DFT results

Calculations on tetragonal W₃NbPt₄ (space group I4/mmm) with r²SCAN yield a density of 19.11 g cm⁻³, an avg. NN distance rNN of 2.734 Å, a cell length a of 5.468 Å, a unit-cell edge length c of 8.280 Å and an average distance from the W site to its 12 nearest neighbors of 2.800 Å.
With MS2, we obtain for K2HfTaO6 (space group Fm-3m) a calculated band gap of 0.00 eV.
With PET-OMat-S (machine-learned potential), we obtain for orthorhombic NiSbAs (space group Pmn2₁) a lowest q = 0 optical phonon frequency ν_opt (minus sign if imaginary) of 92.94 cm-1.
With PET-OMAD-S (machine-learned potential), we obtain for Na3AlP2 (space group Ibam) (remark: without LO-TO splitting) a maximum zone-center phonon frequency (no LO-TO splitting) of 400 cm-1.
With SevenNet-0 (machine-learned potential), we obtain for stannite-type HgCu₂GeTe₄ a mean atomic volume of 29.6 Å3/atom.
Calculations on BiSeO (space group I4/mmm) (at 4 GPa) with HSE06 yield a mean atomic volume of 19.5 Å3/atom.
Calculations on orthorhombic SrBa₃O₄ (space group Cmmm) with rigid-ion Morse (force field) yield a mean atomic volume of 19.8 Å3/atom.
With TPSSh, we obtain for orthorhombic CuGeO₃ (remark: not the ground state) a magnetic moment per atom of 0.20 μB per atom.
Calculations on tetragonal Ba₅Se₄Te (space group I4/m) with r²SCAN yield a lowest q = 0 optical phonon frequency ν_opt (minus sign if imaginary) of 55.20 cm-1, a mean κ_lat (T = 300 K) of 4.005 W/(m·K), a κL perpendicular to c at room temperature of 3.981 W/(m·K), a lattice thermal conductivity in the c direction at room temperature of 4.053 W/(m·K) and an isotopically pure lattice thermal conductivity κ_pure at room temperature, averaged over x, y and z of 4.056 W/(m·K).
Calculations on tetragonal ZnCuPtTi (space group I4̄m2) with GGA-PBEsol (remark: doubtful) yield a free-carrier plasma energy in the ab plane of 3.909 eV.
With HSE06, we obtain for orthorhombic RhIr₃Ti₂Ta₂ (space group Fmmm) a lowest q = 0 optical phonon frequency ν_opt (minus sign if imaginary) of -41.00 cm-1.
With PET-OMat-S (machine-learned potential), we obtain for monoclinic BiIn₂LaTe₂S₂ (space group P2/m) a GH of 15.79 GPa, an E_Hill of 40.51 GPa, a max. Γ phonon freq. (computed cell) of 209.5 cm-1, a ν_VRH of 0.282, a polycrystalline longitudinal sound velocity of 3.038 km/s and a transverse sound velocity vt of the polycrystalline aggregate of 1.673 km/s.
Calculations on tetragonal Ag₂TeI₄ (space group I4/m) with HSE06 yield a calculated min. direct gap of 2.405 eV.
With PET-OMAD-S (machine-learned potential), we obtain for monoclinic InSbTe₄ (space group C2/m) a heat of formation of -0.13 eV per atom.
Calculations on tetragonal Rh₄Ti (space group I4/m) with GGA-PBEsol yield a lowest q = 0 optical phonon frequency ν_opt (minus sign if imaginary) of 158.2 cm-1, a phonon-limited basal-plane resistivity at room temperature of 23.91 micro-ohm cm, a ρc (phonon-limited, 300 K) of 26.30 micro-ohm cm, an electron-phonon coupling constant λ of 0.319 and an electron mean free path λ (300 K) of 5.766 nm.
With rigid-ion Morse (force field), we obtain for hexagonal SrO (space group P6₃/mmc) (relaxed from P63/mmc) a mean atomic volume of 21.0 Å3/atom. When SrO (Fm-3m) is measured, the volume is 14.99 Å³/atom (diffraction).